First-principles data

When Zr₂Ag in I4/mmm is calculated with r2SCAN-L, the mean atomic volume is 21.5 A^3/atom. When Zr2Ag (I4/mmm) is measured, the volume is 21.08 Å³/atom (diffraction).
We ran r2SCAN+D4 on beryllium (Be) in P6₃/mmc (remark: without LO-TO splitting) and found that its ω_max(Γ) is 716 cm-1.
When gamma-cesium lead iodide is calculated with LAK, the E_f is -1.18 eV atom⁻¹. Experiment gives CsPbI3 (Pnma) a formation enthalpy of -538.9 kJ/mol (solution calorimetry in DMSO).
When calcite-type vanadium borate is calculated with HSE, the computed band-gap energy is 2.81 eV.
When LaIn3 in Pm-3m is calculated with GGA-PBEsol, the unit-cell parameter a is 4.704 angstrom. In experiments on it, a = 4.732 Å.
We ran PBE+D3 on wolframite indium niobate and found that its E_f is -2.26 eV atom⁻¹.
When yttrium nickel borocarbide (YNi₂B₂C) in I4/mmm is calculated with rVV10, the E_f is -0.49 eV atom⁻¹.
We ran GGA-PBEsol on L12 ScRh₃ and found that its mean atomic volume is 14.5 A^3/atom. When it is measured, the volume is 14.93 Å³/atom (diffraction).